Crystal; Space group; System; Theory; Remark; Result; experiment
GaNb4Se8; F-43m; neutral Nb vacancy, 26-atom cell, from the pure elements; PET-OMAD-S (machine-learned potential); -; defect formation energy 2.82 eV; -
WMoSe4 (tungsten molybdenum selenide); P-6m2; neutral molybdenum monovacancy, under +0.75% of biaxial strain in the (0001) plane, 24-atom cell; optB88-vdW; -; "computed largest energy gap near the Fermi level 0.220 eV; computed energy gap between occupied and unoccupied states 0.000 eV"; Mo0.5W0.5Se2 (monolayer, P63/mmc): optical gap 1.57 eV (monolayer, 300 K, photoluminescence)
Bi1 Ge1 Sb1 Te4; R3m; two-dimensional structure, 2 layers; rev-vdW-DF2; doubtful; work function Φ 5.37 eV; -
H6 In1 O6 Y1; P-6; -; AM05; -; computed band gap Eg 3.04 eV; -
rock-salt ScN; Fm-3m; (110) surface, 6.4 Å film; DFT-PBE; -; "⟨dNN⟩ 2.077 angstrom; height difference between the highest and lowest nuclei in the film 4.529 angstrom; shortest interatomic distance d_min 2.075 angstrom"; -
BaAlGe (barium aluminum germanide); P-6m2; neutral aluminum monovacancy, 24-atom cell, from the pure elements; DFT-r2SCAN; -; defect formation energy 1.14 eV; -
SrFePdGe2 (strontium iron palladium germanide); I-4m2; (100) surface, 6.4 Å film; DFT-PBEsol; -; "⟨dNN⟩ 2.548 angstrom; height difference between the highest and lowest nuclei in the film 4.454 angstrom; shortest interatomic distance d_min 2.322 angstrom"; -
Mg2 N4 Si1 Sn1; I-4; (100) surface, 7.1 Å film; PET-OMAD-S (machine-learned potential); doubtful: the cells may differ in a second way, such as a distortion that only some of them made, so their differences needn't come from the stated change; surface energy γ 2.90 J/m^2; -
TiSnS4 (titanium tin sulfide); Imma; (110) surface, 7.6 Å film; DFT-r2SCAN; -; conduction band minimum below the vacuum level 5.60 eV; -
NaAgCl2; P3m1; Cd substituting for Na (site 2 of 3), 16.7% Cd; vdW-DF-C09; doubtful; "total spin moment ms of the cell 0.221 μB; max. atomic spin moment ms 0.115 μB"; -
Nb1 S3 Se1 W1; P3m1; -; r2SCAN+D3(BJ); doubtful: it includes the strain energy of another functional's geometry; formation energy -1.03 eV atom⁻¹; -
As1 In2 P1 Pt10; Pmmm; -; DFT (LDA); -; density of states N(E) averaged over approximately EF ± 0.4 eV 0.224 states/eV per atom; -
Ga6 S1 Se2 Te3; -; two-dimensional structure; DFT-PBEsol; -; "⟨dNN⟩ 2.486 angstrom; thickness between the outermost atoms 4.935 angstrom; cell length a 6.721 angstrom; average distance between Se and its 3 nearest neighbours 2.522 angstrom; average distance between S and its 3 nearest neighbours 2.403 angstrom"; -
InGaAlSb3; Cm; (010) surface, 19.9 Å film; PBE+D3; doubtful: it includes the strain energy of another functional's geometry; surface energy γ 0.59 J/m^2; -
CoZn3O4 (cobalt zinc oxide); Pm; zinc-site magnesium (site 3 of 3), 1 in 12; DFT-PBE; doubtful: it includes the strain energy of another functional's geometry; energy of substitution -2.33 eV; -
Ge1 Sb2 Se4; R3m; -; rev-vdW-DF2; doubtful: the gap is so narrow that the bands may be inverted; me* 0.15 m0; -
C4 Si2 Ta3 Ti3; P3m1; neutral carbon monovacancy (site 3 of 4), 48-atom cell; DFT-PBE; -; density of states N(E) averaged over approximately EF ± 0.4 eV 0.409 states/eV per atom; -
Hf1 S1 Se1; -; neutral selenium monovacancy in a sheet, 36-atom cell; DFT-PBE; doubtful; work function Φ 4.82 eV; -
K1 Na1 Nb1 O6 Sb1; F-43m; neutral sodium antisite on the niobium site, 40-atom cell, from the pure elements; PET-OMat-S (machine-learned potential); -; defect formation energy 11.31 eV; -
InAlO3; R32; -; DFT (LDA); -; "elastic stiffness coefficient c13 132.8 GPa; elastic stiffness coefficient c33 308.7 GPa; elastic stiffness coefficient c44 89.15 GPa; Poisson's ratio (Voigt–Reuss–Hill average) 0.307"; -
B1 In1 P2; R3m; (11-20) surface, 7.3 Å film; DFT-r2SCAN; -; IP 5.17 eV; -
WMo6; C2/m; -; EAM (force field); -; atomic volume 15.7 Å3/atom; -
C14 Be2Fe; P6_3/mmc; (10-10) surface, 3.6 Å film; DFT-PBEsol; -; "density of states N(E) averaged over approximately EF ± 0.2 eV 0.512 states/eV per atom; DOS spin polarization near EF -16.39 %; max. atomic spin moment ms 2.251 μB"; -
MgZn2O3; P3m1; (11-20) surface, 6.5 Å film; DFT-PBEsol; -; "⟨dNN⟩ 1.901 angstrom; height difference between the highest and lowest nuclei in the film 4.879 angstrom; shortest interatomic distance d_min 1.847 angstrom"; -
marcasite-type NiSb2; -; (010) surface, 6.4 Å film; DFT-r2SCAN; doubtful: it includes the strain energy of another functional's geometry; surface energy γ 0.91 J/m^2; -
Ge3 Sn1; P3m1; -; PET-OMat-S (machine-learned potential); -; atomic volume 27.1 Å3/atom; -
Pb2ZrTiO6 (lead zirconium titanium oxide); Amm2; (010) surface, 4.0 Å film; DFT (LDA); doubtful: it includes the strain energy of another functional's geometry; surface energy γ 1.41 J/m^2; -
ordered inverse spinel Zn2TiO4; -; neutral zinc monovacancy (6-fold site), 28-atom cell, from the pure elements; DFT-r2SCAN; -; defect formation energy 5.89 eV; -
HfTe2; P-3m1; sheet, 1 layer; SCAN; -; work function Φ 4.79 eV; -
HfAl3 intermetallic; C2/m; aluminum-site gallium (site 1 of 3), 1 in 24; PW91; -; density of states N(E) averaged over approximately EF ± 0.4 eV 0.266 states/eV per atom; -
Heusler LiPd2Ge; Fm-3m; neutral Ge-on-Pd antisite, 32-atom cell, from the pure elements; optB88-vdW; doubtful: it includes the strain energy of another functional's geometry; defect formation energy 1.67 eV; -
RuGe2; Fm-3m; (111) surface, 13.5 Å film; MACE-MPA-0 (machine-learned potential); -; surface energy γ 0.58 J/m^2; -